First-principles data

Q: What does DFT (LDA) give for the (110) facet of InP (6.3 Å thin film)?
A: The EA is 4.80 eV.
Measurements on it find an electron affinity of 4.4 eV ((110) face, derived from the photoelectric threshold).

Task: estimate the r2SCAN+SOC result for WVN2 (Imm2) (remark: doubtful: it includes the strain energy of another functional's geometry).
Answer: ΔE_f -0.85 eV/atom

Task: estimate the rVV10 result for the (100) surface of PtNiSi2 (Pmn21) (5.2 Å film).
Answer: WF 4.84 eV

Q: What does PBE0@PBE give for Li4GeSiS6 (Cm)?
A: The calculated widest DOS gap near the Fermi level E_F is 4.129 eV and the calculated E_LUMO − E_HOMO is 4.129 eV.

Q: What does PET-OMAD-S (machine-learned potential) give for GaMoSi (P3212)?
A: The lowest zone-center optical phonon frequency (negative if imaginary) is 112.7 cm-1.

Q: What does DFT-HSE06 give for a substitutional Cl impurity at the Se site (Cl_Se) (site 2 of 3) in W2SSe3 (P3m1) (1 out of 12)?
A: The calculated E_LUMO − E_HOMO is 0.000 eV.

Task: estimate the DFT-PBEsol result for SnCdS3 (R-3).
Answer: calculated E_g^dir 0.430 eV

Task: estimate the DFT-PBEsol result for a substitutional B impurity at the N site (B_N) (site 2 of 4) in V2Nb3CN4 (Amm2) (25% B substitution).
Answer: N(E) within ~0.4 eV of E_F 0.546 states/eV per atom

Q: What does DFT-PBE give for the (110) surface of CoAuZn2 (P4/mmm) (6.6 Å film)?
A: The N(E) within ~0.2 eV of E_F is 0.936 states/eV per atom, the spin polarization near E_F is -56.82 % and the largest local magnetic moment (spin contribution) is 1.083 μB.

Q: What does RPBE give for the (110) facet of InAs (8.8 Å thin film)?
A: The calculated energy gap is 0.83 eV.
When bulk InAs (zincblende, F-43m) is measured, the band gap is 0.35 eV (300 K).

Q: What does DFT-PBE give for a sheet of GeSe?
A: The unit-cell parameter a is 3.976 Å, the cell length b is 4.252 Å and the vertical height h between the lowest and highest atoms is 2.620 Å.

Q: What does HSE06@PBE give for the (110) surface of zinc-blende GaP (F-43m) (7.7 Å film)?
A: The calculated energy gap is 1.87 eV.
Experimentally, bulk GaP (F-43m) has a band gap of 2.35 eV.